{"formula": "Sn4TeS7", "sg": "P3m1", "case": "+3% biaxial strain in the (0001) plane", "xc": "evGW0@r²SCAN", "theoretical band gap Eg [eV]": 1.74}
{"formula": "UCu2Si2", "sg": "P4/nmm", "xc": "optB88-vdW", "electronic density of states near the Fermi level (within about 0.2 eV) [states/eV per atom]": 1.314, "spin polarization near EF [%]": 75.91, "highest spin moment of any atom [Bohr magnetons]": 2.033, "experiment": "UCu2Si2 (I4/mmm): ordered moment = 2 μB (for U, neutron powder diffraction)"}
{"formula": "ordered Ba0.8Sr0.2Te", "sg": "R-3m", "xc": "PET-MAD-S 1.6 (machine-learned potential)", "G_VRH [GPa]": 18.71, "isotropic Young's modulus in the Voigt–Reuss–Hill (VRH) scheme [GPa]": 46.78, "elastic constant C11 [GPa]": 54.86, "elastic constant C12 [GPa]": 16.19, "elastic constant C13 [GPa]": 22.65, "elastic constant C33 [GPa]": 48.22}
{"formula": "NbMoAuAl5", "sg": "Pmm2", "xc": "WC", "electronic density of states near the Fermi level (within about 0.2 eV) [states/eV per atom]": 0.343}
{"formula": "C7H9NO6S", "sg": "P-1", "case": "at 1.5 GPa", "xc": "SevenNet-l3i5+D3(BJ) (machine-learned potential)", "minimum optical phonon frequency ω_min at the Γ point (imaginary modes negative) [cm-1]": 57.73}
{"formula": "Li4NiN2", "sg": "Immm", "xc": "HSE06", "remark": "not the ground state", "bulk modulus K [GPa]": 53}
{"formula": "C3H9ClSi", "sg": "P21/m", "case": "(100)-plane biaxial strain: +2%", "xc": "HSE06+BSE", "binding energy Eb of the lowest-energy direct exciton [eV]": 1.626, "optical gap (lowest bright exciton) [eV]": 5.572, "589 nm refractive index with excitonic contributions included": 1.681}
{"formula": "MnPt3", "sg": "P4/mmm", "xc": "PBEsol", "lattice constant a [Å]": 2.740, "c-axis lattice parameter [Å]": 7.648, "crystal density [g cm⁻³]": 18.52, "average nearest-neighbor distance ⟨dNN⟩ [Å]": 2.661, "shortest Pt nearest-neighbour distance [Å]": 2.635, "longest Pt–neighbour distance in the first coordination sphere [Å]": 2.812}
{"formula": "Ti3Sn", "sg": "Pm-3m", "case": "(110)-plane biaxial strain: +1.2%", "xc": "LDA", "electronic density of states near the Fermi level (within about 0.2 eV) [states/eV per atom]": 1.460, "average Fermi velocity [10⁵ m/s]": 1.915, "total energy per atom referenced to zero strain [meV per atom]": 3.687, "mean in-plane stress σ∥ (positive = tensile) [GPa]": 2.800}
{"formula": "Cs3Cl2Br", "sg": "P-3m1", "xc": "PBEsol+D3", "CBM effective mass [m0]": 0.37}
{"formula": "AuGeSb", "sg": "F-43m", "case": "+3% uniaxial deformation along [110]", "xc": "MS2", "V/N [A^3/atom]": 22.9}
{"formula": "Na2ReF6", "sg": "P-3m1", "xc": "AM05", "directionally averaged hole effective mass (harmonic mean) [m0]": 4.591, "highest spin moment of any atom [Bohr magnetons]": 2.305}